{"formula": "S2Sn", "sg": "Fd-3m", "case": "(001) biaxial strain, ε = +1%", "xc": "DFT-PBE", "remark": "doubtful", "mean electronic relative permittivity": 6.985, "experiment": "unstrained S2Sn (P-3m1): electronic permittivity = 5.7 (along c)"}
{"formula": "HfO6Pb2Zr", "sg": "I4mm", "xc": "DFT-PBEsol", "volume [Å³/atom]": 14.2}
{"formula": "CNTi4", "sg": "I-4m2", "xc": "DFT (r2SCAN)", "density of states within about 0.2 eV of the Fermi level [states/eV per atom]": 0.471}
{"formula": "Al7Si", "sg": "P4/mmm", "xc": "optB86b-vdW", "density of states within about 0.2 eV of the Fermi level [states/eV per atom]": 0.375}
{"formula": "Fe", "sg": "Fm-3m", "case": "+4.5% biaxial strain in (110), no Poisson relaxation", "xc": "MEAM (force field)", "energy relative to the unstrained cell [meV/atom]": 26.02, "mean in-plane stress, positive in tension [GPa]": 9.322}
{"formula": "antifluorite Na2O", "xc": "DFT-PBEsol", "mean electron effective mass [m_e]": 0.31}
{"formula": "C2VZr", "sg": "R-3m", "xc": "DFT-PBE", "lattice constant a [Å]": 3.144, "lattice constant c [Å]": 15.34, "density [g/cm³]": 6.306, "mean distance to the nearest neighbour [Å]": 2.184}
{"formula": "CdZn5SeTe5", "sg": "P3m1", "xc": "WC", "calculated smallest direct gap [eV]": 0.389}
{"formula": "GeNiSi", "sg": "P63/mmc", "xc": "DFT-PBE", "density of states within about 0.2 eV of the Fermi level [states/eV per atom]": 0.504}
{"formula": "α-N4Si3", "sg": "P31c", "case": "(11-20) biaxial strain, ε = -0.5%", "xc": "GFN1-xTB (tight binding)", "mean electron effective mass [m_e]": 0.87, "experiment": "N4Si3 (amorphous): electron mass = 0.5 m_e (film, approximate value)"}
{"formula": "Pd3Rb2Te4", "sg": "Fddd", "xc": "rev-vdW-DF2", "formation energy [eV/atom]": -0.61}
{"formula": "ordered CdSe0.4Te0.6", "sg": "Cm", "xc": "revTPSS", "remark": "doubtful: it includes the strain energy of another functional's geometry", "formation energy [eV/atom]": -0.42}
{"formula": "beta-quartz O2Si", "case": "uniaxial strain ε = +1% along [0001]", "xc": "CHGNet 0.3.0 (machine-learned potential)", "volume [Å³/atom]": 14.1, "experiment": "unstrained O2Si (P6222): volume = 13.23 Å³/atom (diffraction)"}
{"formula": "NaI", "sg": "Pm-3m", "xc": "DFT (r2SCAN)", "volume [Å³/atom]": 32.9, "experiment": "NaI (Fm-3m): volume = 33.90 Å³/atom (diffraction)"}
{"formula": "B2CMn2", "sg": "Cmcm", "xc": "DFT-PBE", "lattice constant a [Å]": 3.243, "lattice constant b [Å]": 17.36, "lattice constant c [Å]": 2.844}
{"formula": "auricupride (AuCu3)", "case": "external pressure of 16 GPa", "xc": "EAM (force field)", "volume [Å³/atom]": 12.3, "experiment": "AuCu3 (Pm-3m) at ambient pressure: volume = 13.08 Å³/atom (diffraction)"}